DFT results

| Compound | Symmetry | Case | Theory | Remark | Result | measured |
|---|---|---|---|---|---|---|
| copper | Cmcm, no. 63 | - | SevenNet-l3i5 (machine-learned potential) | - | volume 12 Å³ per atom | Cu (Fm-3m): volume = 11.81 Å³/atom (diffraction) |
| selenium(IV) oxide | Pmc21, no. 26 | +2% (001) biaxial strain | PBE+D3(BJ) | - | hole mass (harmonic mean over directions) 2.754 m_e; energy relative to the unstrained cell 2.287 meV/atom; mean in-plane stress, positive in tension 1.314 GPa | - |
| Cu3Cr2MnO6 | C2/m, no. 12 | - | r2SCAN | - | magnetic moment 0.8 μB per atom | - |
| ordered Ga0.25Al0.75Sb | R3m, no. 160 | +0.75% (0001) biaxial strain | PBE | - | energy relative to the unstrained cell 1.111 meV/atom; mean in-plane stress, positive in tension 0.796 GPa | - |
| CoBrCl | - | sheet, +1.5% biaxial strain in its plane | HSEsol | - | magnetic moment 1.0 μB per atom | - |
| NaInO2 | R-3m | +1.6% biaxial strain in the (0001) plane | PBEsol | - | volume 13 Å³ per atom | - |
| LaLuAl2O6 | P-3m1, no. 164 | - | MACE-MPA-0 (machine-learned potential) | - | shear modulus (Hill average) 60.22 GPa; Young's modulus (Hill average) 159.4 GPa; elastic constant C11 182.2 GPa; elastic constant C12 113.5 GPa; elastic constant C13 136.3 GPa; elastic constant C33 257.2 GPa | - |
| InGa5N6 | Cm | +1% biaxial strain in the (001) plane | SevenNet-0 (machine-learned potential) | - | energy relative to the unstrained cell 2.115 meV/atom; mean in-plane stress, positive in tension 2.708 GPa | - |
| Fe2TiO4 | Fd-3m | - | WC | doubtful: it includes the strain energy of another functional's geometry | formation energy -2.0 eV per atom | formation enthalpy = -356 kcal/mol (spinel, 298 K) |
| ZrAg5Sn2 | Pmm2 | - | PBEsol | - | calculated band gap 0.0 eV | - |
| InAlN2 | P-4m2 | on the lattice of GaAlN2 | PBEsol | - | mean distance to the nearest neighbour 1.873 Å; mean distance from the In site to its 4 nearest neighbours 2.037 Å | - |
| NaLaHf2O6 | Amm2 | - | PBEsol | - | calculated smallest direct gap 3.864 eV | - |
| ilmenite-type MnGeO3 | R-3 | -1.2% uniaxial strain along [0001] | r2SCAN | - | lattice constant a 5.031 Å; lattice constant c 14.20 Å; density 5.621 g/cm³; mean distance to the nearest neighbour 1.917 Å; shortest distance from O to its first shell of neighbours 1.877 Å; longest distance from O to its first shell of neighbours 2.080 Å | MnGeO3 (ilmenite, R-3): a = 5.015 Å (high-pressure phase); unstrained MnGeO3 (orthopyroxene, Pbca): density = 4.777 g/cm³ (calculated from lattice constants, X-ray diffraction) |
| TiSi2O6 | C2, no. 5 | +1.6% (001) biaxial strain | PBEsol | - | lattice constant a 9.554 Å; lattice constant b 5.045 Å; lattice constant c 5.668 Å; density 2.433 g/cm³; mean distance to the nearest neighbour 1.648 Å; shortest distance from Si to its first shell of neighbours 1.628 Å | - |
| Hf2Ge | I4/mcm, no. 140 | -1% (001) biaxial strain | PBE | doubtful | energy relative to the unstrained cell 3.891 meV/atom | - |
| Pb3ZnS2Te2 | P4/mmm | - | WC | - | calculated band gap 0.0 eV | - |
| PtZnAl4 | I422, no. 97 | +0.8% uniaxial strain parallel to [001] | LDA | - | volume 16 Å³ per atom | - |
| BaZrTe6 | Amm2, no. 38 | -3% (001) biaxial strain | r2SCAN | - | density of states within about 0.2 eV of the Fermi level 0.279 states/eV per atom | - |
| InGaAl4N6 | P3m1, no. 156 | - | PBEsol | - | calculated band gap 1.4 eV | - |
| rock-salt CdTe | Fm-3m | - | PBE+D4 | - | formation energy -0.3 eV per atom | CdTe (F-43m): formation enthalpy = -92.47 kJ/mol |
| C40 TaSi2 | P6422 | -1.5% biaxial strain in the (11-20) plane | PBEsol | - | lattice constant a 4.720 Å; lattice constant c 6.457 Å; density 9.381 g/cm³; mean distance to the nearest neighbour 2.534 Å; shortest distance from Si to its first shell of neighbours 2.517 Å; longest distance from Si to its first shell of neighbours 3.316 Å | unstrained TaSi2 (C40, P6222): density = 9140 kg/m³; unstrained TaSi2 (P6422): a = 4.781, c = 6.567 Å (single crystal, single-crystal X-ray diffraction) |
| HfSiSe | P4/nmm | +1% biaxial strain in the (001) plane | r2SCAN | - | mean in-plane stress, positive in tension 2.076 GPa | - |
| CrReS6 | P4/m | at 10 GPa | PET-OMAD-S (machine-learned potential) | - | volume 18 Å³ per atom | - |
| Na2HCl | P4/mbm | - | PBE | without LO-TO splitting | highest zone-center phonon 809 cm⁻¹ | - |
| Mg3HgS3Se | Pm | - | PBEsol | - | hole mass (harmonic mean over directions) 0.416 m_e | - |
| β-germanium monotelluride | - | - | LDA | - | bulk modulus 58 GPa | GeTe (R3m): bulk modulus = 35 GPa (synchrotron powder XRD in a diamond anvil cell) |
| ordered MoS0.5Se1.5 | - | 2D form, biaxial strain ε∥ = -0.8% | optB86b-vdW | doubtful | electron affinity 4.2 eV | - |
| Ni3Al4 | C2/m | +2% uniaxial strain along [010] | MEAM (force field) | doubtful: it relaxed to a cell whose proportions differ from the given one's by over 8% | energy relative to the unstrained cell 2.130 meV/atom; uniaxial stress, positive in tension 2.482 GPa | - |
| CoCuAl2 | P4/mmm, no. 123 | - | PBE | - | density of states within about 0.2 eV of the Fermi level 0.483 states/eV per atom | - |
| H3Cu2O3Cl | R-3m | - | LDA | - | density of states within about 0.4 eV of the Fermi level 0.425 states/eV per atom | - |
| zincblende beryllium selenide | F-43m, no. 216 | -3.6% axial strain along [111] at fixed cross-section | PBE+SOC | - | calculated smallest direct gap 4.245 eV | unstrained BeSe (zincblende, F-43m): smallest direct gap = 5.5 eV (direct gap at zone centre) |
| 3R-MoSSe | - | - | LAK | doubtful: it includes the strain energy of another functional's geometry | formation energy -0.8 eV per atom | - |